Within PBEsol, Co2Pt3Si10 in I4/mmm is found to have an atomic volume of 14.4 A^3/atom. Within SevenNet-l3i5 (machine-learned potential), SbO2 in Fm-3m is found to have an atomic volume of 12.3 A^3/atom. When SbO2 (Pna21) is measured, the volume is 12.81 Å³/atom (diffraction). Within PBE, Nb1 P1 S4 in No. 82 ((001)-plane biaxial strain: -1%) is found to have an atomic volume of 27.2 A^3/atom. Bi2 Ge2 Se1 Te4 in No. 8 ((001)-plane biaxial strain: +3%) was studied in PET-MAD-S 1.6 (machine-learned potential), where its atomic volume equals 34.2 A^3/atom. Within PBE, Ag1 Pt1 Ru4 in No. 123 is found to have an atomic volume of 18.4 A^3/atom. Within PET-OMAD-S (machine-learned potential), Ge1 Si4 in No. 160 is found to have an atomic volume of 20.5 A^3/atom. Ta5Co11 in P4mm was studied in MACE-MPA-0 (machine-learned potential), where its atomic volume equals 12.8 A^3/atom. Within PET-MAD-S 1.6 (machine-learned potential), F4 Mg1 Sr1 in No. 123 is found to have an atomic volume of 13.0 A^3/atom. Experimentally, F4 Mg1 Sr1 (P21) has a volume of 13.31 Å³/atom (298 K, diffraction). Within PBE+D3(BJ), Mo3 Re1 S5 Se3 in No. 156 is found to have an atomic volume of 18.2 A^3/atom. Within MACE-MPA-0 (machine-learned potential), SnSi4 in Cm (+2.4% biaxial strain in the (001) plane) is found to have an atomic volume of 24.0 A^3/atom. Within PBE+D3(BJ), bcc Sb is found to have an atomic volume of 26.6 A^3/atom. In the lab, Sb (R-3m) shows a volume of 30.21 Å³/atom (299 K, diffraction). Within LDA, rutile-type WO₂ ((001)-plane biaxial strain: +1.2%) is found to have an atomic volume of 10.9 A^3/atom. Experimentally, unstrained WO2 (P21/c) has a volume of 11.09 Å³/atom (diffraction).